{"compound": "SnSi5", "space_group": "#155", "method": "PET-OMat-S (machine-learned potential)", "volume [Å³/atom]": 22.5}
{"compound": "Hf4PbC2Se", "space_group": "#187", "method": "DFT (PBEsol)", "volume [Å³/atom]": 16.5}
{"compound": "kesterite Cu2ZnGeTe4", "system": "pressure: 6 GPa", "method": "DFT (PBEsol)", "volume [Å³/atom]": 24.3}
{"compound": "Bi4SeSTe4", "space_group": "#6", "method": "rev-vdW-DF2", "volume [Å³/atom]": 32.7}
{"compound": "SrMgO4", "space_group": "#5", "system": "+1.5% (100) biaxial strain", "method": "DFT (PBEsol)", "volume [Å³/atom]": 12.3}
{"compound": "ZrVMo2N4", "space_group": "#10", "system": "P2/m ordered phase, 44% dissimilar pairs", "method": "r2SCAN meta-GGA", "volume [Å³/atom]": 10.2}
{"compound": "AgAlSiO4", "space_group": "#82", "method": "HSEsol", "volume [Å³/atom]": 13.3}
{"compound": "K2PdS2", "space_group": "#55", "method": "r2SCAN meta-GGA", "volume [Å³/atom]": 24.4}
{"compound": "C6F4I2", "space_group": "#14", "system": "pressure: 0.5 GPa", "method": "r²SCAN+D3(BJ)", "volume [Å³/atom]": 16.9, "observed": "C6F4I2 (P21/c) at ambient pressure: volume = 17.39 Å³/atom (180 K, diffraction)"}
{"compound": "Ti3IrCo2", "space_group": "#164", "system": "under uniaxial strain of +3% in the [1-100] direction", "method": "MACE-MPA-0 (machine-learned potential)", "volume [Å³/atom]": 14.1}
{"compound": "Pb6SSe4Te", "space_group": "#156", "method": "rSCAN", "volume [Å³/atom]": 29.8}
{"compound": "LiCr2IO6", "space_group": "#146", "method": "DFT (PBEsol)", "volume [Å³/atom]": 10.6}
{"compound": "Na3CrBr6", "space_group": "#163", "method": "DFT (PBEsol)", "volume [Å³/atom]": 28.3}
{"compound": "CuPt-ordered Ga2PAs", "space_group": "#160", "system": "pressure: 0.5 GPa", "method": "DFT-LDA", "volume [Å³/atom]": 20.8}
{"compound": "Cu3In2", "space_group": "#164", "method": "SG4", "volume [Å³/atom]": 16.4}
{"compound": "Au6InSb", "space_group": "#25", "system": "under uniaxial strain of -3% in the [100] direction", "method": "r2SCAN meta-GGA", "volume [Å³/atom]": 18.9}